Calculated properties

* La3AlO (Pm-3m): r2SCAN+rVV10 calculated band gap 0.00 eV
* monoclinic BiMgSiBO6 (P21/c, no. 14): HSE calculated band gap 4.81 eV
* orthorhombic Mn4Al3As3TeSe3 (Pmn21, no. 31): r2SCAN+U calculated band gap 1.95 eV
* rhombohedral NiPd3O8 (R-3m, no. 166): r2SCANh calculated band gap 2.51 eV
* tetragonal ZnGeSe3 (I-42d, no. 122): HSE calculated band gap 1.81 eV
* cubic CaIrP (P213, no. 198): HSE calculated band gap 0.00 eV
* zinc-blende GaSb (F-43m): HSEsol calculated band gap 0.89 eV; vs measured: band gap 0.81 eV (zincblende, 4 K)
* trigonal TlNbO2F2 (P31m, no. 157): DD-RSH-CAM with spin-orbit coupling calculated band gap 5.43 eV
* Re3B (Pnma): r²SCAN calculated band gap 0.00 eV; vs measured: Re3B (Cmcm): band gap 0 eV (a metal, no gap)
* GeSb4S7 (P-3m1): HSE06+D3 calculated band gap 0.61 eV
* fergusonite LaNbO4 (C2/c, no. 15): HSE calculated band gap 5.36 eV; vs measured: band gap 4.35 eV (monoclinic fergusonite, powder, UV-vis diffuse reflectance)
* monoclinic Cu2Be13Te14 (Pm, no. 6): r²SCAN calculated band gap 0.44 eV
* BaTe3 (P-421m): HSE calculated band gap 1.50 eV
* KLiSn2Te3 (P63mc): HSEsol calculated band gap 1.37 eV
* Mg3Zn(O2)4 (R-3): DD-r2SCANH with spin-orbit coupling calculated band gap 7.65 eV
* rhombohedral LiMgTiNbO6 (R3, no. 146): r2SCANh calculated band gap 5.16 eV